Calculated properties

compound, symmetry, system, theory, remark, top optical phonon [cm-1], expt.
ordered SnTe0.5S0.5, "P4/mmm, No. 123", -, MACE-MPA-0 (machine-learned potential), without LO-TO splitting, 110, -
Fe3CdSn, R3m, -, PET-OMat-S (machine-learned potential), without LO-TO splitting, 260, -
CaCd2P2, "P-3m1, No. 164", -0.8% uniaxial strain along [11-20], GGA-PBEsol, without LO-TO splitting, 256, -
anatase-type stannic oxide, -, on the lattice of ZrO2, LDA, doubtful; without LO-TO splitting, 725, "unstrained SnO2 (rutile, P42/mnm): highest zone-centre phonon 779.2 cm⁻¹ (powder, Raman)"
Pb3SnO, "Pm-3m, No. 221", -, optB88-vdW, without LO-TO splitting, 129, -
fluorite-type Al2Cu, -, at 20 GPa, GGA-PBEsol, without LO-TO splitting, 368, -
boron nitride, -, "isolated sheet, +3% biaxial strain in its plane", GGA-PBE, without LO-TO splitting, 1185, -
ordered Si0.5Ge0.5, "Ama2, No. 40", -, LDA, without LO-TO splitting, 472, "Si0.5Ge0.5 (diamond-type random alloy, Fd-3m): highest zone-centre phonon 490 cm⁻¹ (film, 300 K, Raman scattering)"